Calculated properties

GaAl2Sb2As (#156) was studied in r2SCAN meta-GGA, where its average electron effective mass equals 0.07 m_e. Sc2AlN3 (#71) was studied in DFT (PBEsol) (remark: doubtful), where its average electron effective mass equals 0.29 m_e. CdSnO3 (#155) was studied in vdW-DF-cx, where its average electron effective mass equals 0.14 m_e. Within DFT-LDA, AlB5N6 (#189) (uniaxial [1-100] strain of +1.5%) is found to have an average electron effective mass of 0.93 m_e. BiCl3 (#162) was studied in PBE+D3, where its average electron effective mass equals 0.75 m_e. Within WC, LiBr (#194) is found to have an average electron effective mass of 0.33 m_e. Mg2Pb3S4Se (#44) was studied in rev-vdW-DF2, where its average electron effective mass equals 0.28 m_e. Within optB88-vdW, GeSn2N4 (#11) is found to have an average electron effective mass of 0.15 m_e. A sheet of Sb2AsPS8 was studied in r2SCAN meta-GGA, where its average electron effective mass equals 0.56 m_e. Within LAK, HfGeSi2O8 (#119) (-3% (001) biaxial strain, out-of-plane dimension fixed) is found to have an average electron effective mass of 0.44 m_e. HfWO5 (#31) was studied in DFT (PBE), where its average electron effective mass equals 0.82 m_e. cubic ScPb2TaO6 (#225) was studied in DFT (PBE), where its average electron effective mass equals 0.28 m_e. Within DFT (PBE), Ta3VO10 (#6) (+0.8% (001) biaxial strain) (remark: doubtful) is found to have an average electron effective mass of 2.86 m_e. Within DFT (PBE), Si2GeO6 (#5) is found to have an average electron effective mass of 0.55 m_e. wurtzite ZnS was studied in rSCAN, where its average electron effective mass equals 0.19 m_e. As measured, ZnS (P63mc) has an electron mass of 0.28 m_e (experimental value quoted from Madelung's 1992 compilation). BeZnSeTe (#156) was studied in GLLB-SC, where its average electron effective mass equals 0.56 m_e. Pb7S4Se3 (#166) was studied in DFT (PBE) (remark: doubtful), where its average electron effective mass equals 0.14 m_e. Within DFT (PBEsol), a sheet of GeO is found to have an average electron effective mass of 0.69 m_e. ordered ZnS0.5Se0.5 (#156) (-3% (0001) biaxial strain) was studied in DFT (PBE), where its average electron effective mass equals 0.14 m_e. Within DFT (PBE), PbTiO3 (#221) (in the PbHfO3 lattice) (remark: doubtful) is found to have an average electron effective mass of 0.78 m_e. Sc3InAl2N6 (#5) (-3% [001] uniaxial strain, lateral dimensions fixed) was studied in r2SCAN meta-GGA, where its average electron effective mass equals 0.48 m_e. ordered ZnS0.4Se0.4Te0.2 (#160) was studied in DFT (PBE) (remark: doubtful: the gap is so narrow that the bands may be inverted), where its average electron effective mass equals 0.10 m_e. MgS (#186) (-2% (0001) biaxial strain) was studied in PBE+D3(BJ), where its average electron effective mass equals 0.27 m_e. CdZnSSe (Pmm2) (+1.6% biaxial strain in the (001) plane, other dimensions held) was studied in GLLB-SC, where its average electron effective mass equals 0.13 m_e. ordered Cd0.25Zn0.75Se0.5Te0.5 (#115) was studied in PBEsol+D3, where its average electron effective mass equals 0.06 m_e. Within DFT-LDA, ordered SnSr0.5Ca0.5Ti2O6 (#139) (remark: doubtful) is found to have an average electron effective mass of 0.58 m_e. ordered Sc0.5In0.25Al0.25N (#10) (+2.25% [001] uniaxial strain, lateral dimensions fixed) was studied in DFT (PBE), where its average electron effective mass equals 0.53 m_e. Within GFN1-xTB (tight binding), hexagonal BN (-1% (0001) biaxial strain) is found to have an average electron effective mass of 0.71 m_e. Within DFT (PBE), ordered LiTa0.5Nb0.5O3 (#146) (applied [11-20]–[0001] shear of +2.25%) is found to have an average electron effective mass of 1.13 m_e. Al3As2Sb (#8) (+2% (001) biaxial strain) was studied in r2SCAN meta-GGA, where its average electron effective mass equals 0.36 m_e. SnWO5 (#26) was studied in revTPSS, where its average electron effective mass equals 1.30 m_e. Within DFT-LDA, BaPbHf2O6 (P4/mmm) (-1% biaxial strain in the (001) plane) is found to have an average electron effective mass of 0.79 m_e.